{"formula": "monoclinic ordered AuInSe0.5S1.5", "sg": "C2", "xc": "GGA-PBEsol", "Θ_D (elastic) [K]": 167.4}
{"formula": "monoclinic Ge2Si", "sg": "C2/m", "case": "at 4 GPa", "xc": "HSE06@PBE", "calculated energy gap [eV]": 1.01}
{"formula": "InBNAs", "sg": "P3m1", "case": "at 1 GPa", "xc": "LDA", "electronic density of states near the Fermi level (within about 0.2 eV) [states/eV per atom]": 0.386}
{"formula": "orthorhombic CrAlO2Cl2", "sg": "Pmm2", "xc": "HSE06", "largest local spin magnetic moment μ_spin [μB]": 2.930}
{"formula": "monoclinic ordered W0.5Mo0.5SSe", "sg": "Cm", "case": "-0.75% biaxial strain in the (100) plane", "xc": "r²SCAN+D3(BJ)", "calculated minimum direct band gap [eV]": 1.570, "observed": "W0.5Mo0.5SSe (alloy, P63/mmc): optical gap = 1.74 eV (nanostructure, UV-Vis absorbance)"}
{"formula": "GaAl3O6", "sg": "R3", "case": "+2% uniaxial strain along [0001]", "xc": "PET-MAD-S 1.6 (machine-learned potential)", "volume [Å^3/atom]": 8.9}
{"formula": "tetragonal Li2CuS2", "sg": "P-4m2", "case": "P-4m2 order with 67% unlike pairs", "xc": "PBE+D3(BJ)", "electronic density of states near the Fermi level (within about 0.4 eV) [states/eV per atom]": 0.545}
{"formula": "Mg2CdPb", "sg": "F-43m", "xc": "revPBE", "volume [Å^3/atom]": 25.9}
{"formula": "columbite TiO2", "xc": "GW (G0W0 from PBE)", "calculated minimum direct band gap [eV]": 4.213, "observed": "TiO2 (anatase, I41/amd): smallest direct gap = 3.98 eV (experiment quoted from earlier work)"}
{"formula": "FeSbO4", "sg": "F222", "xc": "PET-OMat-S (machine-learned potential)", "volume [Å^3/atom]": 12.9}
{"formula": "SiGe", "sg": "P63mc", "case": "-4.5% biaxial strain in the (0001) plane", "xc": "PET-OMat-S (machine-learned potential)", "volume [Å^3/atom]": 20.4}
{"formula": "Ge2Sc2Te5", "sg": "P-3m1", "case": "P-3m1 order with 0% unlike pairs", "xc": "PET-OMat-S (machine-learned potential)", "remark": "doubtful: it includes the strain energy of another functional's geometry", "formation energy from the elements [eV/atom]": -0.60}
{"formula": "W2MoS3Se3", "case": "sheet, +1.2% uniaxial strain in its plane, at right angles to a shortest lattice vector", "xc": "PET-MAD-S 1.6 (machine-learned potential)", "E(ε) − E(0) [meV/atom]": 1.645, "uniaxial stress (tension positive) [N/m]": 1.418}
{"formula": "cubic KMoAl2F6", "sg": "Fm-3m", "xc": "HSE06@PBE", "magnetization M [μB/atom]": 0.30}
{"formula": "Mg2SnSiO6", "sg": "R3", "xc": "MACE-MPA-0 (machine-learned potential)", "C44 [GPa]": 65.49, "Poisson's ratio ν_H in the Hill approximation": 0.269, "longitudinal sound velocity v_l (polycrystalline) [km/s]": 7.567, "transverse sound velocity v_t of the polycrystalline aggregate [km/s]": 4.257, "Θ_D (elastic) [K]": 647.1}
{"formula": "orthorhombic ReTeMoO9", "sg": "Amm2", "case": "on the lattice of CrTeMoO9", "xc": "GGA-PBE", "nearest-neighbor distance averaged over all atoms [angstrom]": 1.831, "⟨d_NN⟩ (Re site, 4-fold coordination) [angstrom]": 1.811}
{"formula": "Heusler Co2MnSi", "case": "on the lattice of Co2MnGa", "xc": "LDA", "C12 [GPa]": 176.6, "C44 [GPa]": 143.8, "largest local spin magnetic moment μ_spin [μB]": 2.806, "Poisson's ratio ν_H in the Hill approximation": 0.291, "longitudinal sound velocity v_l (polycrystalline) [km/s]": 6.923, "transverse sound velocity v_t of the polycrystalline aggregate [km/s]": 3.757, "observed": "unstrained Co2MnSi (Heusler, Fm-3m): ordered moment = 3.57 μB (for Mn)"}
{"formula": "half-Heusler MgCuBi", "xc": "optB86b-vdW", "electronic density of states near the Fermi level (within about 0.2 eV) [states/eV per atom]": 0.191, "average band velocity magnitude at E_F [10⁵ m/s]": 7.956}
{"formula": "cubic TiAgAl2", "sg": "Fm-3m", "xc": "GGA-PBE", "C12 [GPa]": 91.10, "C44 [GPa]": 43.48, "largest local spin magnetic moment μ_spin [μB]": 0.537, "direction-averaged ω_p [eV]": 3.732, "orientation-averaged ρλ product [10⁻¹⁶ Ω m²]": 12.07, "Poisson's ratio ν_H in the Hill approximation": 0.403}
{"formula": "cubic InBSeF4", "sg": "F-43m", "xc": "LDA", "formation energy from the elements [eV/atom]": -2.10}
{"formula": "monoclinic Ba4Pb3CrO12", "sg": "P2/m", "xc": "PBE+U", "largest local spin magnetic moment μ_spin [μB]": 2.170}
{"formula": "orthorhombic KBiTi2O6", "sg": "Amm2", "xc": "LDA", "remark": "doubtful: it includes the strain energy of another functional's geometry", "formation energy from the elements [eV/atom]": -2.70}
{"formula": "InBN2", "sg": "Amm2", "xc": "HSE06@PBE", "calculated energy gap [eV]": 1.61}
{"formula": "rhombohedral NaSr3BiO6", "sg": "R-3c", "xc": "GGA-PBE", "volume [Å^3/atom]": 15.9}
{"formula": "monoclinic MnNi3F8", "sg": "P2/m", "xc": "LAK", "largest local spin magnetic moment μ_spin [μB]": 4.572}
{"formula": "WMoSSe3", "sg": "Cm", "xc": "PBE+D3(BJ)", "lattice parameter along the a axis [angstrom]": 12.70, "cell length b [angstrom]": 3.251, "lattice parameter c [angstrom]": 5.629, "ρ [g/cm³]": 7.928, "nearest-neighbor distance averaged over all atoms [angstrom]": 2.468, "∠(a, c) of the conventional cell [degrees]": 98.31}
{"formula": "zinc-blende ZnTe", "xc": "GGA-PBEsol", "lattice parameter along the a axis [angstrom]": 6.059, "ρ [g/cm³]": 5.762, "nearest-neighbor distance averaged over all atoms [angstrom]": 2.624, "observed": "a = 6.09 Å (zincblende, 300 K), density = 5.636 g/cm³ (cubic, single crystal, 298 K)"}
{"formula": "orthorhombic ordered W0.5Mo0.5Al2", "sg": "F222", "xc": "SevenNet-l3i5 (machine-learned potential)", "volume [Å^3/atom]": 15.5}
{"formula": "thiospinel NiCo2S4", "xc": "GGA-PBEsol", "volume [Å^3/atom]": 13.9}
{"formula": "rhombohedral GaAlO3", "sg": "R-3c", "xc": "PET-OMat-S (machine-learned potential)", "volume [Å^3/atom]": 9.5}
{"formula": "cubic PtAu", "sg": "Pm-3m", "xc": "GGA-PBEsol", "volume [Å^3/atom]": 16.1}
{"formula": "orthorhombic GeBi2Se2Te2", "sg": "Imm2", "xc": "optB88-vdW", "volume [Å^3/atom]": 33.1}